Experiment gives CdS (F-43m) a formation enthalpy of -148 kJ/mol (give or take 0.022, at 298 K, by oxide melt solution calorimetry). Calculations on zinc-blende cadmium sulphide (space group F-43m) with PBE0 yield a formation energy of -0.78 eV per atom.
In the lab, Tl4PbTe3 (I4/mcm) shows a volume of 31.96 Å³/atom (diffraction). Calculations on Tl4PbTe3 (space group I4/mcm) with BEEF-vdW yield a volume of 35.7 Å³/atom.
Experimentally, SnTe (Fm-3m) has a zone-centre TO phonon of 3.2 meV (rock salt, 4 K). Calculations on rock-salt tin(II) telluride with BLYP (remark: negative for an imaginary frequency, so the structure is unstable in this method) yield a TO phonon frequency at Γ of -67.5 cm-1.
When TlAgTe2 (phase not stated) is measured, the band gap is 0.6 eV. Calculations on TlAgTe2 (space group I-4m2) with HSE06 yield a theoretical bandgap of 0.00 eV.